DFT results

Task: estimate the PBEsol result for BeCu₂ [I4/mmm] (with the lattice vectors of BeAu₂).
Answer: bulk resistivity × MFP, basal plane 8.182 10⁻¹⁶ Ω m² and c-axis resistivity scaling figure of merit (ρ_0λ) 9.036 10⁻¹⁶ Ω m²

Q: What does r2SCAN+rVV10 give for IrCuAl2 [P-6m2]?
A: The bulk resistivity × MFP, basal plane is 9.133 10⁻¹⁶ Ω m² and the c-axis resistivity scaling figure of merit (ρ_0λ) is 6.779 10⁻¹⁶ Ω m².

Task: estimate the PBEsol result for SrRuCoAs₂ [I-4m2].
Answer: bulk resistivity × MFP, basal plane 18.56 10⁻¹⁶ Ω m², c-axis resistivity scaling figure of merit (ρ_0λ) 21.75 10⁻¹⁶ Ω m², Poisson's ratio (Voigt–Reuss–Hill average) 0.285, longitudinal acoustic velocity (polycrystalline average) 4.554 km/s, polycrystalline transverse sound velocity 2.496 km/s and Debye temperature from elastic wave velocities 313.5 K

Task: estimate the optPBE-vdW result for Ti₃AuAl₂ [P4/mmm].
Answer: bulk resistivity × MFP, basal plane 8.290 10⁻¹⁶ Ω m², c-axis resistivity scaling figure of merit (ρ_0λ) 17.80 10⁻¹⁶ Ω m², Poisson's ratio (Voigt–Reuss–Hill average) 0.289, longitudinal acoustic velocity (polycrystalline average) 5.477 km/s, polycrystalline transverse sound velocity 2.986 km/s and Debye temperature from elastic wave velocities 389.1 K

Task: estimate the PBEsol result for BaRhZn₂ [R-3m].
Answer: bulk resistivity × MFP, basal plane 12.46 10⁻¹⁶ Ω m², c-axis resistivity scaling figure of merit (ρ_0λ) 46.64 10⁻¹⁶ Ω m², Poisson's ratio (Voigt–Reuss–Hill average) 0.379, longitudinal acoustic velocity (polycrystalline average) 3.486 km/s, polycrystalline transverse sound velocity 1.540 km/s and Debye temperature from elastic wave velocities 182.8 K

Task: estimate the PBEsol result for BaSbSi [P-6m2].
Answer: bulk resistivity × MFP, basal plane 13.51 10⁻¹⁶ Ω m² and c-axis resistivity scaling figure of merit (ρ_0λ) 21.65 10⁻¹⁶ Ω m²

Q: What does PBEsol give for ZnVN₂ [R-3m] (with the lattice vectors of MgVN₂)?
A: The bulk resistivity × MFP, basal plane is 6.364 10⁻¹⁶ Ω m² and the c-axis resistivity scaling figure of merit (ρ_0λ) is 60.57 10⁻¹⁶ Ω m².

Task: estimate the PBEsol result for ScPt₂In [P4/mmm].
Answer: bulk resistivity × MFP, basal plane 8.921 10⁻¹⁶ Ω m², c-axis resistivity scaling figure of merit (ρ_0λ) 102.2 10⁻¹⁶ Ω m² and Poisson's ratio (Voigt–Reuss–Hill average) 0.359

Task: estimate the PBEsol result for Ta₂NiAl₃ [R-3m].
Answer: bulk resistivity × MFP, basal plane 16.91 10⁻¹⁶ Ω m², c-axis resistivity scaling figure of merit (ρ_0λ) 14.09 10⁻¹⁶ Ω m², Poisson's ratio (Voigt–Reuss–Hill average) 0.215, longitudinal acoustic velocity (polycrystalline average) 6.045 km/s, polycrystalline transverse sound velocity 3.641 km/s and Debye temperature from elastic wave velocities 491.8 K

Task: estimate the PBEsol result for vanadium aluminum carbide [R-3m].
Answer: bulk resistivity × MFP, basal plane 10.85 10⁻¹⁶ Ω m², c-axis resistivity scaling figure of merit (ρ_0λ) 10.89 10⁻¹⁶ Ω m², Poisson's ratio (Voigt–Reuss–Hill average) 0.313, longitudinal acoustic velocity (polycrystalline average) 7.473 km/s, polycrystalline transverse sound velocity 3.900 km/s and Debye temperature from elastic wave velocities 568.7 K
In the lab, V2AlC (211 MAX phase, P63/mmc) shows a Poisson's ratio of 0.2 and a Debye temperature of 681 K (calorimetric). In the lab, V2AlC (P63/mmc) shows a longitudinal speed of sound of 7.989 km/s (polycrystal, ultrasonic speeds of sound) and a transverse speed of sound of 4.913 km/s (polycrystal, ultrasonic speeds of sound).

Task: estimate the GAM result for Ta₂GaC [R-3m].
Answer: bulk resistivity × MFP, basal plane 9.158 10⁻¹⁶ Ω m², c-axis resistivity scaling figure of merit (ρ_0λ) 11.27 10⁻¹⁶ Ω m² and total energy with respect to the R3m structure 119.3 meV/atom

Q: What does r2SCAN give for tungsten phosphide [I4₁md]?
A: The bulk resistivity × MFP, basal plane is 11.12 10⁻¹⁶ Ω m² and the c-axis resistivity scaling figure of merit (ρ_0λ) is 9.383 10⁻¹⁶ Ω m².

Q: What does PBEsol give for TaAu₃ [I4/mmm]?
A: The bulk resistivity × MFP, basal plane is 15.95 10⁻¹⁶ Ω m² and the c-axis resistivity scaling figure of merit (ρ_0λ) is 15.55 10⁻¹⁶ Ω m².

Task: estimate the PBEsol result for TaRu₂RhAl₂ [P4mm].
Answer: bulk resistivity × MFP, basal plane 12.43 10⁻¹⁶ Ω m², Poisson's ratio (Voigt–Reuss–Hill average) 0.327, longitudinal acoustic velocity (polycrystalline average) 5.600 km/s, polycrystalline transverse sound velocity 2.839 km/s and Debye temperature from elastic wave velocities 392.4 K

Task: estimate the vdW-DF2 result for AgPdCuSn [I-4m2].
Answer: bulk resistivity × MFP, basal plane 10.59 10⁻¹⁶ Ω m² and c-axis resistivity scaling figure of merit (ρ_0λ) 10.28 10⁻¹⁶ Ω m²

Q: What does PBEsol give for BaZnAlSi₂ [I-4m2]?
A: The bulk resistivity × MFP, basal plane is 17.95 10⁻¹⁶ Ω m², the c-axis resistivity scaling figure of merit (ρ_0λ) is 10.46 10⁻¹⁶ Ω m², the Poisson's ratio (Voigt–Reuss–Hill average) is 0.303, the longitudinal acoustic velocity (polycrystalline average) is 4.791 km/s, the polycrystalline transverse sound velocity is 2.546 km/s and the Debye temperature from elastic wave velocities is 310.7 K.

Q: What does PBEsol give for W₄Ru [I4/m]?
A: The bulk resistivity × MFP, basal plane is 8.474 10⁻¹⁶ Ω m², the c-axis resistivity scaling figure of merit (ρ_0λ) is 6.104 10⁻¹⁶ Ω m², the Poisson's ratio (Voigt–Reuss–Hill average) is 0.317, the longitudinal acoustic velocity (polycrystalline average) is 5.234 km/s, the polycrystalline transverse sound velocity is 2.710 km/s and the Debye temperature from elastic wave velocities is 363.6 K.

Task: estimate the PBEsol result for tantalum digermanide [I4/mmm].
Answer: bulk resistivity × MFP, basal plane 12.27 10⁻¹⁶ Ω m² and c-axis resistivity scaling figure of merit (ρ_0λ) 17.41 10⁻¹⁶ Ω m²

Task: estimate the PBEsol result for HfNbC₂ [P-6m2].
Answer: bulk resistivity × MFP, basal plane 25.24 10⁻¹⁶ Ω m² and c-axis resistivity scaling figure of merit (ρ_0λ) 8.587 10⁻¹⁶ Ω m²

Task: estimate the PBEsol result for Nb2Pt [I4/mcm].
Answer: bulk resistivity × MFP, basal plane 13.47 10⁻¹⁶ Ω m², c-axis resistivity scaling figure of merit (ρ_0λ) 11.70 10⁻¹⁶ Ω m², Poisson's ratio (Voigt–Reuss–Hill average) 0.325, longitudinal acoustic velocity (polycrystalline average) 5.354 km/s, polycrystalline transverse sound velocity 2.728 km/s and Debye temperature from elastic wave velocities 351.6 K

Q: What does r2SCAN give for ordered W₀.₅Mo₀.₅Pt [I4/mmm]?
A: The bulk resistivity × MFP, basal plane is 9.472 10⁻¹⁶ Ω m², the c-axis resistivity scaling figure of merit (ρ_0λ) is 9.682 10⁻¹⁶ Ω m² and the total energy with respect to the Pmm2 structure is 71.92 meV/atom.

Q: What does PBEsol give for CaZnSn [P4/nmm]?
A: The bulk resistivity × MFP, basal plane is 28.73 10⁻¹⁶ Ω m², the c-axis resistivity scaling figure of merit (ρ_0λ) is 66.84 10⁻¹⁶ Ω m², the Poisson's ratio (Voigt–Reuss–Hill average) is 0.271, the longitudinal acoustic velocity (polycrystalline average) is 4.008 km/s, the polycrystalline transverse sound velocity is 2.245 km/s and the Debye temperature from elastic wave velocities is 258.7 K.

Q: What does r2SCAN give for InSb₂ [P-3m1]?
A: The bulk resistivity × MFP, basal plane is 9.274 10⁻¹⁶ Ω m² and the c-axis resistivity scaling figure of merit (ρ_0λ) is 8.827 10⁻¹⁶ Ω m².

Task: estimate the PBEsol result for Zr₂PtPdAl₂ [P-6m2].
Answer: bulk resistivity × MFP, basal plane 22.68 10⁻¹⁶ Ω m², c-axis resistivity scaling figure of merit (ρ_0λ) 5.217 10⁻¹⁶ Ω m², Poisson's ratio (Voigt–Reuss–Hill average) 0.345, longitudinal acoustic velocity (polycrystalline average) 4.939 km/s, polycrystalline transverse sound velocity 2.403 km/s and Debye temperature from elastic wave velocities 313.8 K

Task: estimate the PBEsol result for Ni₂Zn₂Ge [P-3m1].
Answer: bulk resistivity × MFP, basal plane 7.915 10⁻¹⁶ Ω m², c-axis resistivity scaling figure of merit (ρ_0λ) 12.34 10⁻¹⁶ Ω m², Poisson's ratio (Voigt–Reuss–Hill average) 0.315, longitudinal acoustic velocity (polycrystalline average) 5.247 km/s, polycrystalline transverse sound velocity 2.726 km/s and Debye temperature from elastic wave velocities 383.2 K

Q: What does r2SCAN give for TiCu2Al [P4mm]?
A: The bulk resistivity × MFP, basal plane is 11.35 10⁻¹⁶ Ω m² and the c-axis resistivity scaling figure of merit (ρ_0λ) is 9.006 10⁻¹⁶ Ω m².

Q: What does r2SCAN give for LaSc₃ [P-6m2]?
A: The bulk resistivity × MFP, basal plane is 16.15 10⁻¹⁶ Ω m² and the c-axis resistivity scaling figure of merit (ρ_0λ) is 13.11 10⁻¹⁶ Ω m².

Task: estimate the PBEsol result for Zr₄Mo [I4/m].
Answer: bulk resistivity × MFP, basal plane 9.892 10⁻¹⁶ Ω m², c-axis resistivity scaling figure of merit (ρ_0λ) 7.485 10⁻¹⁶ Ω m², Poisson's ratio (Voigt–Reuss–Hill average) 0.333, longitudinal acoustic velocity (polycrystalline average) 4.608 km/s, polycrystalline transverse sound velocity 2.308 km/s and Debye temperature from elastic wave velocities 281.2 K

Q: What does PBEsol give for CaRu₂GeAs [I4mm]?
A: The bulk resistivity × MFP, basal plane is 19.22 10⁻¹⁶ Ω m², the c-axis resistivity scaling figure of merit (ρ_0λ) is 11.78 10⁻¹⁶ Ω m², the Poisson's ratio (Voigt–Reuss–Hill average) is 0.281, the longitudinal acoustic velocity (polycrystalline average) is 5.251 km/s, the polycrystalline transverse sound velocity is 2.897 km/s and the Debye temperature from elastic wave velocities is 369.2 K.

Task: estimate the PBEsol result for SrPdAg₄ [P-6m2].
Answer: bulk resistivity × MFP, basal plane 17.00 10⁻¹⁶ Ω m², c-axis resistivity scaling figure of merit (ρ_0λ) 12.90 10⁻¹⁶ Ω m², Poisson's ratio (Voigt–Reuss–Hill average) 0.314, longitudinal acoustic velocity (polycrystalline average) 4.005 km/s, polycrystalline transverse sound velocity 2.084 km/s and Debye temperature from elastic wave velocities 255.2 K

Q: What does PBEsol give for Ti3W2Ru [P4/mmm]?
A: The bulk resistivity × MFP, basal plane is 4.912 10⁻¹⁶ Ω m², the c-axis resistivity scaling figure of merit (ρ_0λ) is 10.71 10⁻¹⁶ Ω m², the Poisson's ratio (Voigt–Reuss–Hill average) is 0.346, the longitudinal acoustic velocity (polycrystalline average) is 5.263 km/s, the polycrystalline transverse sound velocity is 2.557 km/s and the Debye temperature from elastic wave velocities is 346.6 K.

Task: estimate the PBEsol result for Ti₃Ni₂Ga [P4/mmm].
Answer: bulk resistivity × MFP, basal plane 8.085 10⁻¹⁶ Ω m², c-axis resistivity scaling figure of merit (ρ_0λ) 13.85 10⁻¹⁶ Ω m², Poisson's ratio (Voigt–Reuss–Hill average) 0.358, longitudinal acoustic velocity (polycrystalline average) 5.664 km/s, polycrystalline transverse sound velocity 2.665 km/s and Debye temperature from elastic wave velocities 372.0 K